Calculated properties

[GGA-PBE] low cristobalite (SiO2), -1% uniaxial strain along [110]: cell volume per atom = 15.2 Å³ per atom; vs experiment: unstrained SiO2 (P41212): volume = 14.27 Å³/atom (296 K, diffraction)
[GFN1-xTB (tight binding)] AlInGa4N6 (space group Cm): cell volume per atom = 13.5 Å³ per atom
[r²SCAN] GaIn3PSb2As (space group Pm): cell volume per atom = 29.4 Å³ per atom
[GGA-PBEsol] rock-salt HfB (space group Fm-3m): cell volume per atom = 13.7 Å³ per atom
[GFN1-xTB (tight binding)] Ga3AlN4 (space group P-43m), -0.5% uniaxial strain along [111]: cell volume per atom = 12.7 Å³ per atom
[DFT-LDA] SnGeSi2O8 (space group Pm, no. 6), +1% biaxial strain in the (010) plane: cell volume per atom = 9.1 Å³ per atom
[GGA-PBE] W2Mo2GeSi7 (space group P4mm, no. 99), +1.2% biaxial strain in the (001) plane: cell volume per atom = 14.1 Å³ per atom
[GGA-PBE] HfSiC2 (space group P63mc, no. 186): cell volume per atom = 13.3 Å³ per atom
[CHGNet 0.3.0+D3(BJ) (machine-learned potential)] Ce2TiO6 (space group P-3m1, no. 164): cell volume per atom = 12.0 Å³ per atom
[PET-OMAD-S (machine-learned potential)] BaZrPI (space group R3m, no. 160), -0.8% biaxial strain in the (10-10) plane: cell volume per atom = 27.4 Å³ per atom
[rev-vdW-DF2] CdSn3O4 (space group P4mm): cell volume per atom = 18.0 Å³ per atom
[GGA-PBE] GeTiO4 (space group Cmmm, no. 65): cell volume per atom = 10.3 Å³ per atom
[GGA-PBEsol] Ag3Cu3SnSb (space group Pmm2, no. 25), +2% biaxial strain in the (001) plane: cell volume per atom = 16.6 Å³ per atom
[GFN1-xTB (tight binding)] GaN, +1.5% biaxial strain in the (0001) plane: cell volume per atom = 13.3 Å³ per atom; vs experiment: unstrained GaN (P63mc): volume = 11.52 Å³/atom (diffraction)
[SevenNet-l3i5 (machine-learned potential)] Mg5ZnSe6 (space group R3, no. 146): cell volume per atom = 26.5 Å³ per atom
[optB88-vdW] SnSSe (space group R3m, no. 160): cell volume per atom = 24.5 Å³ per atom
[GGA-PBEsol] B2 MgAg (space group Pm-3m, no. 221): cell volume per atom = 17.7 Å³ per atom; vs experiment: volume = 16.85 Å³/atom (diffraction)
[MACE-MPA-0 (machine-learned potential)] Sr2TiRuO6 (space group I4/m, no. 87), -3.6% biaxial strain in the (100) plane: cell volume per atom = 12.0 Å³ per atom
[GGA-PBE] BiSbO4 (space group I41/a, no. 88), at 7.5 GPa: cell volume per atom = 13.3 Å³ per atom; vs experiment: BiSbO4 (C2/c) at ambient pressure: volume = 12.86 Å³/atom (293 K, diffraction)
[revTPSS] Hf3TiO8 (space group P-43m, no. 215): cell volume per atom = 10.7 Å³ per atom
[SevenNet-l3i5 (machine-learned potential)] MnB2 (space group P6/mmm, no. 191), -1.5% biaxial strain in the (0001) plane: cell volume per atom = 7.5 Å³ per atom; vs experiment: unstrained MnB2 (P6/mmm): volume = 7.92 Å³/atom (diffraction)
[MACE-MPA-0 (machine-learned potential)] Mn4Zn3Pd (space group Im-3m, no. 229): cell volume per atom = 14.3 Å³ per atom
[PET-OMat-S (machine-learned potential)] BaNi2P2 (space group I4/mmm, no. 139), -2% biaxial strain in the (001) plane: cell volume per atom = 18.3 Å³ per atom
[GGA-PBE] t-HfO2, +2% uniaxial strain along [001]: cell volume per atom = 11.5 Å³ per atom; vs experiment: unstrained HfO2 (P21/c): volume = 11.53 Å³/atom (diffraction)
[PET-OMAD-S (machine-learned potential)] Ta3VW2N6 (space group Pmm2): cell volume per atom = 10.1 Å³ per atom
[PET-OMAD-S (machine-learned potential)] fcc W: cell volume per atom = 16.0 Å³ per atom; vs experiment: W (Im-3m): volume = 15.85 Å³/atom (diffraction)
[GGA-PBEsol] Y2O2Te (space group I4/mmm, no. 139): cell volume per atom = 18.6 Å³ per atom
[GGA-PBEsol] Pb2GeS3 (space group P-3m1): cell volume per atom = 23.3 Å³ per atom
[revPBE+D3(BJ)] elpasolite Rb2NaAlF6 (space group Fm-3m): cell volume per atom = 15.1 Å³ per atom
[BLYP] CaCrO3 (space group Pm-3m, no. 221), at 2.5 GPa: cell volume per atom = 11.0 Å³ per atom
[GGA-PBE] PdNi2 (space group I4/mmm, no. 139), no spin: cell volume per atom = 12.4 Å³ per atom
[GGA-PBEsol] phenacite-type Ge3N4: cell volume per atom = 12.6 Å³ per atom